Calculated properties

We ran HSE06@PBE on an isolated sheet of GaInSSe (P3m1, no. 156) (N = 2 layers) (remark: doubtful) and found that its electron affinity is 3.9 eV.

We ran DFT-PBEsol on SrPbBa2Ti4O12 (I4/mmm) and found that its volume is 12 Å³ per atom.

We ran DFT-PBE on the (110) facet of PtMnSb (F-43m, no. 216) (thickness t = 8.7 Å) and found that its calculated band gap is 0.0 eV.

When the (100) surface of Ga2O3 (C2/m) is measured, the electron affinity is 4 eV (single crystal, (100) face, photoemission spectroscopy). When the (100) facet of monoclinic Ga2O3 (thickness t = 17.9 Å) is calculated with DFT-PBE, the electron affinity is 4.8 eV.

We ran DFT (LDA) on Co4NbTa (F-43m, no. 216) and found that its density of states within about 0.4 eV of the Fermi level is 1.474 states/eV per atom and its largest spin moment on one atom is 0.017 μB.

We ran DFT-r2SCAN on the (10-10) facet of w-InN (thickness t = 6.2 Å) and found that its surface energy is 1.4 J/m².

When the (11-20) facet of InNi4Sb (P-6m2, no. 187) (thickness t = 8.4 Å) is calculated with DFT (LDA), the density of states within about 0.2 eV of the Fermi level is 0.700 states/eV per atom.

We ran PW91 on the (100) facet of CoFeCaAs2 (I-4m2, no. 119) (thickness t = 7.8 Å) (remark: doubtful) and found that its work function is 4.2 eV.

We ran DFT-PBEsol on SnZr2PbO8 (Cmm2, no. 35) and found that its energy of formation is -2.4 eV per atom.

We ran DFT-r2SCAN on the point defect v_Ba^{×} (site 1 of 2) in Ti2ZrBa3O9 (Amm2, no. 38) (30-atom supercell, referenced to the pure elements) and found that its defect formation energy is 9.7 eV.

We ran SCAN on a neutral O vacancy (3-fold site) in Hf3TiO8 (I-42m) (24-atom cell, from the pure elements) (remark: doubtful: it includes the strain energy of another functional's geometry) and found that its defect formation energy is 6.5 eV.

We ran PBE+D3(BJ) on the point defect O_i^{×} in MoW3S2Se6 (P3m1, no. 156) (36-atom supercell, referenced to the pure elements) and found that its defect formation energy is 0.1 eV.